| crystal | symmetry | system | method | remark | result | experiment |
|---|---|---|---|---|---|---|
| Cd$_3$ZnSe$_4$ | P$\bar{4}$3m, No. 215 | - | evGW@r2SCAN | - | calculated lowest direct bandgap 1.834 eV | - |
| HfH$_4$ | C2/c, No. 15 | at 2 GPa | r2SCAN+D3(BJ) | - | volumetric mass density 9.668 g/cm3; avg. NN distance r$_{NN}$ 1.874 angstrom; avg. NN distance at the Hf site (4 neighbors) 1.954 angstrom | - |
| MnPb4S2Te3 | I4mm | - | DFT (r2SCAN) | - | total magnetic moment per atom 0.50 μB per atom | - |
| Pb$_4$GeSe$_3$Te$_2$ | R$\bar{3}$m, No. 166 | - | PET-OMat-S (machine-learned potential) | - | Hill-averaged shear modulus G$_H$ 22.16 GPa; E$_{VRH}$ 56.70 GPa; C11 69.14 GPa; C12 23.53 GPa; C13 34.67 GPa; C33 61.84 GPa | - |
| Ti$_3$Ru | Fm$\bar{3}$m, No. 225 | - | WC | doubtful: it includes the strain energy of another functional's geometry | energy relative to the Immm phase 120.6 meV/atom | - |
| PbSnS$_2$ | P2$_1$/m, No. 11 | - | rev-vdW-DF2 | - | calculated band gap E$_g$ 0.72 eV | PbSnS2 (Pnma): optical gap = 1.05 eV |
| TiSe5 | Cmcm | - | SCAN+rVV10 | - | mean atomic volume 24.2 Å^3/atom | - |
| MgPb3Se2Te2 | Cmm2 | - | DFT (PBEsol) | - | elastic Debye temperature θ$_D$ 180.2 K | - |
| Ti$_2$Fe$_3$Al | P4/mmm, No. 123 | +3% uniaxial strain along [001] | optB88-vdW | - | density of states N(E) averaged over approximately E$_F$ ± 0.2 eV 0.905 states/eV per atom | - |
| InScO$_3$ | R3m, No. 160 | - | SevenNet-l3i5+D3(BJ) (machine-learned potential) | - | enthalpy of formation -2.55 eV/atom | - |
| FeNiAl$_2$ | P4/mmm, No. 123 | - | HSE12s | - | mean atomic volume 11.4 Å^3/atom | - |
| perovskite MgGeO3 | Pnma | - | rigid-ion Morse (force field) | - | mean atomic volume 9.4 Å^3/atom | MgGeO3 (C2/c): volume = 10.88 Å³/atom (293 K, diffraction) |
| barium molybdate | I4$_1$/amd, No. 141 | - | DFT (r2SCAN) | - | enthalpy of formation -2.77 eV/atom | BaMoO4 (I41/a): formation enthalpy = -1507.5 kJ/mol (298 K) |
| Sc3Ga | Immm | - | SevenNet-0 (machine-learned potential) | - | elastic Debye temperature θ$_D$ 246.2 K | - |
| Pd$_3$Ge$_4$ | C2/m, No. 12 | - | DFT (PBEsol) | - | enthalpy of formation -0.36 eV/atom | - |
| Sr$_3$NbFe$_2$Se$_9$ | P$\bar{3}$m1, No. 164 | - | DFT (r2SCAN) | doubtful | enthalpy of formation -1.01 eV/atom | - |